Task: estimate the r²SCAN result for Mg3Nb6O11 (P-3m1) (at 300 K).
Answer: phonon thermal conductivity 18 W m⁻¹ K⁻¹, isotopically pure lattice thermal conductivity 18 W m⁻¹ K⁻¹, polycrystalline lattice thermal conductivity (100 nm grain size) 8.4 W m⁻¹ K⁻¹, lattice component of thermal diffusivity 6.8 mm²/s, isochoric heat capacity per unit volume 2.67 MJ/(m³ K) and heat-capacity-weighted anharmonic linewidth-to-frequency ratio in percent 0.74

Task: estimate the r²SCAN result for Mg2SnGeN4 (Pmn21) (600 K).
Answer: phononic part of the thermal conductivity for heat flow along the crystallographic a axis 26 W m⁻¹ K⁻¹, lattice thermal conductivity along [010] 18 W m⁻¹ K⁻¹ and lattice thermal conductivity κl in the c direction 24 W m⁻¹ K⁻¹

Task: estimate the r2SCAN+rVV10 result for Hg2Cd2ZnTe5 (I-4m2) (300 K).
Answer: phonon thermal conductivity 0.71 W m⁻¹ K⁻¹, isotopically pure lattice thermal conductivity 0.72 W m⁻¹ K⁻¹, polycrystalline lattice thermal conductivity (100 nm grain size) 0.61 W m⁻¹ K⁻¹, lattice component of thermal diffusivity 0.58 mm²/s, isochoric heat capacity per unit volume 1.22 MJ/(m³ K) and heat-capacity-weighted anharmonic linewidth-to-frequency ratio in percent 5.4

Task: estimate the r²SCAN result for Zn2Sn3O8 (P63mc) (600 K).
Answer: phonon thermal conductivity 3.8 W m⁻¹ K⁻¹, isotopically pure lattice thermal conductivity 3.8 W m⁻¹ K⁻¹, polycrystalline lattice thermal conductivity (100 nm grain size) 3.0 W m⁻¹ K⁻¹, lattice component of thermal diffusivity 1.2 mm²/s, isochoric heat capacity per unit volume 3.18 MJ/(m³ K) and heat-capacity-weighted anharmonic linewidth-to-frequency ratio in percent 3.6

Q: What does r2SCAN+U give for orthorhombic FeAlO3 (600 K)?
A: The phonon thermal conductivity is 3.7 W m⁻¹ K⁻¹, the isotopically pure lattice thermal conductivity is 3.7 W m⁻¹ K⁻¹, the polycrystalline lattice thermal conductivity (100 nm grain size) is 3.2 W m⁻¹ K⁻¹, the lattice component of thermal diffusivity is 0.98 mm²/s, the isochoric heat capacity per unit volume is 3.78 MJ/(m³ K) and the heat-capacity-weighted anharmonic linewidth-to-frequency ratio in percent is 2.9.

Q: What does r²SCAN give for CaZnPF (P4/nmm) (600 K)?
A: The phonon thermal conductivity is 2.4 W m⁻¹ K⁻¹, the isotopically pure lattice thermal conductivity is 2.4 W m⁻¹ K⁻¹, the polycrystalline lattice thermal conductivity (100 nm grain size) is 2.0 W m⁻¹ K⁻¹, the lattice component of thermal diffusivity is 0.98 mm²/s, the isochoric heat capacity per unit volume is 2.47 MJ/(m³ K) and the heat-capacity-weighted anharmonic linewidth-to-frequency ratio in percent is 5.1.

Task: estimate the r²SCAN result for La2PtO4 (Cmce) (600 K).
Answer: phononic part of the thermal conductivity for heat flow along the crystallographic a axis 1.5 W m⁻¹ K⁻¹, lattice thermal conductivity along [010] 4.4 W m⁻¹ K⁻¹ and lattice thermal conductivity κl in the c direction 4.9 W m⁻¹ K⁻¹

Q: What does r2SCAN+U give for Sr4MnTiO8 (Cmmm) (300 K)?
A: The phonon thermal conductivity is 7.5 W m⁻¹ K⁻¹, the isotopically pure lattice thermal conductivity is 7.6 W m⁻¹ K⁻¹, the polycrystalline lattice thermal conductivity (100 nm grain size) is 5.0 W m⁻¹ K⁻¹, the lattice component of thermal diffusivity is 3.0 mm²/s, the isochoric heat capacity per unit volume is 2.55 MJ/(m³ K) and the heat-capacity-weighted anharmonic linewidth-to-frequency ratio in percent is 2.2.

Q: What does r2SCAN+rVV10 give for LuOBr (P4/nmm) (600 K)?
A: The phonon thermal conductivity is 2.7 W m⁻¹ K⁻¹, the isotopically pure lattice thermal conductivity is 2.7 W m⁻¹ K⁻¹, the polycrystalline lattice thermal conductivity (100 nm grain size) is 2.4 W m⁻¹ K⁻¹, the lattice component of thermal diffusivity is 1.3 mm²/s, the isochoric heat capacity per unit volume is 2.05 MJ/(m³ K) and the heat-capacity-weighted anharmonic linewidth-to-frequency ratio in percent is 4.2.

Q: What does r²SCAN give for Tb3ReO7 (Amm2) (at 300 K)?
A: The phonon thermal conductivity is 3.0 W m⁻¹ K⁻¹, the isotopically pure lattice thermal conductivity is 3.0 W m⁻¹ K⁻¹, the polycrystalline lattice thermal conductivity (100 nm grain size) is 2.3 W m⁻¹ K⁻¹, the lattice component of thermal diffusivity is 1.2 mm²/s, the isochoric heat capacity per unit volume is 2.53 MJ/(m³ K) and the heat-capacity-weighted anharmonic linewidth-to-frequency ratio in percent is 3.5.

Task: estimate the r2SCAN+U result for MnSnO4 (Cmmm) (at 300 K).
Answer: phonon thermal conductivity 40 W m⁻¹ K⁻¹, isotopically pure lattice thermal conductivity 41 W m⁻¹ K⁻¹, polycrystalline lattice thermal conductivity (100 nm grain size) 22 W m⁻¹ K⁻¹, lattice component of thermal diffusivity 14 mm²/s, isochoric heat capacity per unit volume 2.79 MJ/(m³ K) and heat-capacity-weighted anharmonic linewidth-to-frequency ratio in percent 0.77

Task: estimate the r²SCAN result for RbLiZn2O3 (P42/mnm) (300 K).
Answer: phonon thermal conductivity 3.9 W m⁻¹ K⁻¹, isotopically pure lattice thermal conductivity 3.9 W m⁻¹ K⁻¹, polycrystalline lattice thermal conductivity (100 nm grain size) 2.7 W m⁻¹ K⁻¹, lattice component of thermal diffusivity 1.5 mm²/s, isochoric heat capacity per unit volume 2.60 MJ/(m³ K) and heat-capacity-weighted anharmonic linewidth-to-frequency ratio in percent 2.4

Q: What does r²SCAN give for pyrite-type GeN2 (Pa-3) (600 K)?
A: The phonon thermal conductivity is 33 W m⁻¹ K⁻¹, the isotopically pure lattice thermal conductivity is 34 W m⁻¹ K⁻¹, the polycrystalline lattice thermal conductivity (100 nm grain size) is 16 W m⁻¹ K⁻¹, the lattice component of thermal diffusivity is 7.9 mm²/s, the isochoric heat capacity per unit volume is 4.16 MJ/(m³ K) and the heat-capacity-weighted anharmonic linewidth-to-frequency ratio in percent is 1.3.

Task: estimate the r²SCAN result for SrCaIn4O8 (R3m) (at 600 K).
Answer: phononic part of the thermal conductivity for heat flow along the crystallographic a axis 3.0 W m⁻¹ K⁻¹, lattice thermal conductivity along [010] 3.0 W m⁻¹ K⁻¹ and lattice thermal conductivity κl in the c direction 2.8 W m⁻¹ K⁻¹

Q: What does r²SCAN give for CuGaSeS (I212121) (300 K)?
A: The phonon thermal conductivity is 7.1 W m⁻¹ K⁻¹, the isotopically pure lattice thermal conductivity is 7.1 W m⁻¹ K⁻¹, the polycrystalline lattice thermal conductivity (100 nm grain size) is 3.0 W m⁻¹ K⁻¹, the lattice component of thermal diffusivity is 3.7 mm²/s, the isochoric heat capacity per unit volume is 1.90 MJ/(m³ K) and the heat-capacity-weighted anharmonic linewidth-to-frequency ratio in percent is 2.3.

Q: What does r²SCAN give for Ba3GaN3 (P63/m) (600 K)?
A: The phononic part of the thermal conductivity for heat flow along the crystallographic a axis is 1.1 W m⁻¹ K⁻¹, the lattice thermal conductivity along [010] is 1.1 W m⁻¹ K⁻¹ and the lattice thermal conductivity κl in the c direction is 1.7 W m⁻¹ K⁻¹.

Task: estimate the r2SCAN+rVV10 result for Cs5As2Br12 (R-3m) (300 K) (remark: metallic, and in good metals electrons carry most of the heat; the lattice part leaves out scattering by electrons, so may be too high).
Answer: phonon thermal conductivity 0.31 W m⁻¹ K⁻¹, isotopically pure lattice thermal conductivity 0.32 W m⁻¹ K⁻¹, polycrystalline lattice thermal conductivity (100 nm grain size) 0.28 W m⁻¹ K⁻¹, lattice component of thermal diffusivity 0.30 mm²/s, isochoric heat capacity per unit volume 1.05 MJ/(m³ K) and heat-capacity-weighted anharmonic linewidth-to-frequency ratio in percent 7.1

Task: estimate the r²SCAN result for NaSi (C2/c) (300 K).
Answer: phonon thermal conductivity 0.73 W m⁻¹ K⁻¹, isotopically pure lattice thermal conductivity 0.73 W m⁻¹ K⁻¹, polycrystalline lattice thermal conductivity (100 nm grain size) 0.68 W m⁻¹ K⁻¹, lattice component of thermal diffusivity 0.46 mm²/s, isochoric heat capacity per unit volume 1.60 MJ/(m³ K) and heat-capacity-weighted anharmonic linewidth-to-frequency ratio in percent 7.7

Task: estimate the r2SCAN+rVV10 result for PtSe2 (R-3m) (300 K).
Answer: phononic part of the thermal conductivity for heat flow along the crystallographic a axis 60 W m⁻¹ K⁻¹, lattice thermal conductivity along [010] 60 W m⁻¹ K⁻¹ and lattice thermal conductivity κl in the c direction 0.98 W m⁻¹ K⁻¹
In experiments on PtSe2 (P-3m1), the thermal conductivity is 38.9 W/(m K) (in the basal plane, 42 nm thick flake, from Eg mode, optothermal Raman) and the thermal conductivity is 4.6 W/(m K) (give or take 0.7, along c, at room temperature, by frequency-domain thermoreflectance, on a bulk crystal).

Task: estimate the r²SCAN result for CaAl2O4 (P63) (at 600 K).
Answer: phonon thermal conductivity 1.9 W m⁻¹ K⁻¹, isotopically pure lattice thermal conductivity 1.9 W m⁻¹ K⁻¹, polycrystalline lattice thermal conductivity (100 nm grain size) 1.8 W m⁻¹ K⁻¹, lattice component of thermal diffusivity 0.65 mm²/s, isochoric heat capacity per unit volume 2.89 MJ/(m³ K) and heat-capacity-weighted anharmonic linewidth-to-frequency ratio in percent 4.8

Task: estimate the r²SCAN result for CaGe(PO4)2 (C2/c) (600 K).
Answer: phonon thermal conductivity 2.4 W m⁻¹ K⁻¹, isotopically pure lattice thermal conductivity 2.4 W m⁻¹ K⁻¹, polycrystalline lattice thermal conductivity (100 nm grain size) 2.2 W m⁻¹ K⁻¹, lattice component of thermal diffusivity 0.78 mm²/s, isochoric heat capacity per unit volume 3.09 MJ/(m³ K) and heat-capacity-weighted anharmonic linewidth-to-frequency ratio in percent 4.1

Task: estimate the r²SCAN result for AgZnInF6 (P-31c) (300 K).
Answer: phonon thermal conductivity 1.3 W m⁻¹ K⁻¹, isotopically pure lattice thermal conductivity 1.3 W m⁻¹ K⁻¹, polycrystalline lattice thermal conductivity (100 nm grain size) 1.2 W m⁻¹ K⁻¹, lattice component of thermal diffusivity 0.53 mm²/s, isochoric heat capacity per unit volume 2.49 MJ/(m³ K) and heat-capacity-weighted anharmonic linewidth-to-frequency ratio in percent 5.9

Q: What does r²SCAN give for Ba2TbNbO6 (I4/m) (300 K)?
A: The phonon thermal conductivity is 1.6 W m⁻¹ K⁻¹, the isotopically pure lattice thermal conductivity is 1.6 W m⁻¹ K⁻¹, the polycrystalline lattice thermal conductivity (100 nm grain size) is 1.5 W m⁻¹ K⁻¹, the lattice component of thermal diffusivity is 0.69 mm²/s, the isochoric heat capacity per unit volume is 2.29 MJ/(m³ K) and the heat-capacity-weighted anharmonic linewidth-to-frequency ratio in percent is 6.2.

Q: What does r2SCAN+U give for LaMnO4 (P21/c) (600 K)?
A: The phononic part of the thermal conductivity for heat flow along the crystallographic a axis is 1.6 W m⁻¹ K⁻¹, the lattice thermal conductivity along [010] is 1.2 W m⁻¹ K⁻¹ and the lattice thermal conductivity κl in the c direction is 1.4 W m⁻¹ K⁻¹.